DFT results

Calculations on rhombohedral Zn₂SSe (R3m, no. 160) with PET-OMat-S (machine-learned potential) yield a cell volume per atom of 21.9 Å^3/atom. With SevenNet-0 (machine-learned potential), we obtain for HfW3C2 (P63/mmc) a formation energy per atom of 0.01 eV per atom. Calculations on hexagonal AlGa₃B₄N₄P₄ (P-6m2, no. 187) (biaxially strained by +3% in the (0001) plane) with PBE+D3(BJ) yield a theoretical bandgap energy of 0.23 eV. With DFT-PBEsol, we obtain for an ultrathin sheet of SnSSe (-0.8% equibiaxial in-plane strain) an average nearest-neighbour interatomic distance of 2.615 Å, an out-of-plane distance between the outermost atoms of 3.081 Å, a shortest S–X distance (X in the first shell) of 2.585 Å and a first-shell S bond distance (max.) of 2.585 Å. Calculations on trigonal CdHgTe₂ (P3m1, no. 156) (-0.5% [11-20] uniaxial strain) with Stillinger-Weber (force field) yield a softest optical mode frequency at q = 0 (negative if unstable) of 45.26 1/cm. When HfO2 (P21/c) is measured, the volume is 11.53 Å³/atom (diffraction). With PW91, we obtain for rutile HfO₂ a cell volume per atom of 12.7 Å^3/atom. Calculations on orthorhombic Ag₃Al₅ (Amm2, no. 38) (uniaxial [001] strain of +2.25%, laterally clamped) with DFT-PBEsol (remark: doubtful) yield a strain energy of 3.251 meV atom⁻¹. As measured, unstrained SrTiO3 (Pm-3m) has a band gap of 3.2 eV (bulk). Calculations on cubic perovskite SrTiO₃ (biaxially strained by +2.4% in the (110) plane) with PBE0 yield a theoretical bandgap energy of 3.88 eV. Calculations on trigonal Cd₃Hg₃Be₅ZnS₁₂ (P31m, no. 157) (biaxially strained by -3% in the (0001) plane) with DFT-r2SCAN yield a cell volume per atom of 19.3 Å^3/atom. With DFT (LDA), we obtain for a sheet of MoTe2 an ionization energy of 5.09 eV. With PET-OMat-S (machine-learned potential), we obtain for cubic Ca2Sn (Fm-3m) a cell volume per atom of 36.1 Å^3/atom. Experiment gives AlB2 (P6/mmm) a density of 3.2 g/cm³ and a = 3.01, c = 3.26 Å (AlB2 type). Calculations on hexagonal AlB₂ (P6/mmm, no. 191) with DFT-PBE yield a crystallographic density D_x of 3.132 g/cc, an average nearest-neighbour interatomic distance of 1.955 Å, a unit-cell edge length a of 3.009 Å, a lattice parameter c of 3.287 Å and a ⟨d⟩ from the Al site to its 12 NNs of 2.391 Å. Measurements on LiBeP (P4/nmm) find a volume of 13.15 Å³/atom (diffraction). With DFT-PBE, we obtain for tetragonal LiBeP (P4/nmm, no. 129) a cell volume per atom of 13.0 Å^3/atom. Calculations on trigonal GaAlSb₂ (P3m1, no. 156) (biaxially strained by +2% in the (11-20) plane) with DFT-PBEsol yield a strain energy of 7.595 meV atom⁻¹ and a mean biaxial stress (tension positive) of 2.077 GPa. Calculations on rhombohedral NaLiClBr (R3m, no. 160) (at a pressure of 1 GPa) with DFT (LDA) yield a cell volume per atom of 19.1 Å^3/atom. Calculations on monoclinic GeSi₅N₈ (Pm, no. 6) (biaxially strained by -2% in the (001) plane) with DFT-PBEsol (remark: doubtful) yield a strain energy of 12.35 meV atom⁻¹. With DFT-PBEsol, we obtain for rhombohedral Al₂SbAs (R3m, no. 160) a directional harmonic mean hole mass ⟨1/m_h*⟩⁻¹ of 0.194 m0. With DFT (LDA), we obtain for trigonal VSnSe₄ (P-3m1, no. 164) (biaxially strained by -2.4% in the (0001) plane) a spin polarization ratio near the Fermi energy of 30.97 % and a maximum atom-resolved spin moment of 0.973 Bohr magnetons. When unstrained MnGe (B20, P213) is measured, the saturation moment per atom is 0.95 μB (in a saturating field, 5 K, approximate; field-induced technical saturation above about 13 T, helimagnet, magnetization curves). With DFT-PBEsol, we obtain for MnGe (P213) (+1.5% biaxial strain in the (001) plane, other dimensions held) a total magnetic moment per atom of 0.98 Bohr magnetons per atom. Calculations on orthorhombic Ni₃Cd₃AlAs (Pmm2, no. 25) with DFT-PBEsol yield a first-shell Ni bond distance (max.) of 3.021 Å. Experimentally, SiO2 (C2221) has a volume of 15.08 Å³/atom (diffraction). With r2SCAN+D3(BJ), we obtain for orthorhombic tridymite (SiO2) (C2221) a cell volume per atom of 14.4 Å^3/atom. With PET-OMat-S (machine-learned potential), we obtain for tetragonal Ni₂FeMo (P4/mmm, no. 123) a polycrystalline shear modulus in the Voigt-Reuss-Hill approximation of 90.69 GPa, a VRH-averaged elastic modulus E of 236.9 GPa, an elastic modulus C11 of 365.5 GPa, an elastic modulus C12 of 76.24 GPa, an elastic modulus C13 of 160.7 GPa and an elastic modulus C33 of 311.5 GPa. With DFT-PBE, we obtain for V5Mn5Si6 (P31m) (on the lattice of Nb5Mn5Si6) a density of states within about 0.4 eV of the Fermi energy of 0.890 states/eV per atom, a spin polarization ratio near the Fermi energy of -3.77 % and a maximum atom-resolved spin moment of 3.043 Bohr magnetons. With DFT-PBEsol, we obtain for hexagonal NbP (P-6m2, no. 187) (biaxially strained by +1% in the (0001) plane) a cell volume per atom of 15.8 Å^3/atom.